Benchmark for LaRhGe3 (I4mm)

### Debye temperature
| source | value | notes |
|---|---|---|
| r2SCAN | 316 K | calculated |
| measured | 296 K | tetragonal BaNiSn3-type, calorimetric, heat capacity |
| measured | 341 K | body-centred tetragonal, non-centrosymmetric, single crystal, calorimetric, specific heat |

### Band gap
| source | value | notes |
|---|---|---|
| revPBE | 0.00 eV | calculated |
| LDA+SOC | 0.00 eV | calculated |
| PBE+SOC | 0.00 eV | calculated |
| mBEEF | 0.00 eV | calculated |
| PBE | 0.00 eV | calculated |
| optB88-vdW | 0.00 eV | calculated |
| WC | 0.00 eV | calculated |
| LDA | 0.00 eV | calculated |
| HSE06 | 0.00 eV | calculated |
| r²SCAN+rVV10 | 0.00 eV | calculated |
| r²SCAN+rVV10+SOC | 0.00 eV | calculated |
| AM05 | 0.00 eV | calculated |
| PBEsol | 0.00 eV | calculated |
| r2SCAN | 0.00 eV | calculated |
| measured | 0 eV | a metal, no gap |

### Lattice constant c
| source | value | notes |
|---|---|---|
| PBEsol | 10.02 Å | calculated |
| r2SCAN | 10.08 Å | calculated |
| PBE | 10.15 Å | calculated |
| measured | 10.049 Å | body-centred tetragonal, non-centrosymmetric, 300 K, powder XRD |
| measured | 10.046 Å | 300 K, neutron powder diffraction |